| formula | symmetry | system | observed | theory | remark | result |
|---|---|---|---|---|---|---|
| LaMg | Imma | - | - | DFT-r2SCAN | - | density of states within about 0.2 eV of the Fermi level 0.849 states/eV per atom; mean Fermi velocity 3.678 10⁵ m/s; Drude plasma energy (mean over directions) 3.506 eV; resistivity times mean free path, ρλ (mean over directions) 17.92 10⁻¹⁶ Ω m² |
| ordered In$_{0.5}$Ga$_{0.5}$N | Pmn2$_{1}$, orthorhombic | - | In0.5Ga0.5N (alloy, wurtzite, P63mc): band gap = 1.75 eV (film, 295 K, optical absorption) | HISS | - | calculated band gap 2.27 eV |
| YTeCl | P4/nmm, tetragonal | - | - | vdW-DF2 | - | shear modulus (Hill average) 25.45 GPa; Young's modulus (Hill average) 66.40 GPa; elastic constant C11 81.26 GPa; elastic constant C12 48.95 GPa; elastic constant C13 36.04 GPa |
| Au2Si | Cmc21 | - | - | PET-MAD-S 1.6 (machine-learned potential) | - | volume 18.5 Å³/atom |
| Ta$_{2}$VB$_{2}$ | P4/mbm, tetragonal | - | - | DFT (LDA) | - | volume 11.3 Å³/atom |
| Be$_{3}$CdSe$_{3}$Te | R3m, rhombohedral | - | - | DFT-PBEsol | - | calculated smallest direct gap 1.655 eV |
| Ba2CdCu | R3m | - | - | HISS | without LO-TO splitting | highest zone-center phonon frequency 129 cm-1 |
| Bi$_{3}$GaHf$_{2}$ | P$\bar{4}$m2, tetragonal | -3% biaxial strain in the (001) plane | - | PET-MAD-S 1.6 (machine-learned potential) | - | volume 23.2 Å³/atom |
| ordered Mg$_{0.25}$Hg$_{0.25}$Zn$_{0.5}$S | R3m, rhombohedral | -2.4% biaxial strain in the (0001) plane | - | DFT-r2SCAN | without LO-TO splitting | highest zone-center phonon frequency 398 cm-1 |
| InB$_{4}$PSb$_{2}$As$_{2}$ | P1, triclinic | - | - | DFT-r2SCAN | - | hole mass (harmonic mean over directions) 0.234 m_e; highest zone-centre vibration of the computed cell 643.6 cm⁻¹; energy of mixing from InB4PSb4 and InB4PAs4 in the I-4 structure 27.93 meV/atom |
| GaRb$_{3}$F$_{6}$ | P$\bar{1}$, triclinic | - | - | DFT-PBEsol | - | calculated band gap 5.88 eV |
| Sn$_{2}$InCuBa | Imm2, orthorhombic | on the lattice of BaPtInSn2 | - | DFT-PBEsol | - | electron-phonon coupling constant λ 0.355; electrons' mean free path at 300 K 9.524 nm |
| Ni$_{2}$RhTi$_{3}$ | P4/mmm, tetragonal | - | - | DFT-PBEsol | - | volume 13.6 Å³/atom |
| ordered Ba$_{0.5}$Ca$_{0.5}$AgAs | P$\bar{3}$m1, trigonal | - | - | DFT-HSE06 | - | calculated band gap 0.51 eV |
| InBa$_{2}$O$_{3}$Br | P4/nmm, tetragonal | - | - | GAM | - | calculated band gap 2.29 eV |
| beta-GaS | P6$_{3}$/mmc, hexagonal | +2% uniaxial strain along [11-20] | - | SevenNet-0+D3(BJ) (machine-learned potential) | - | lowest optical phonon at the zone centre (negative if imaginary) 25.89 cm⁻¹ |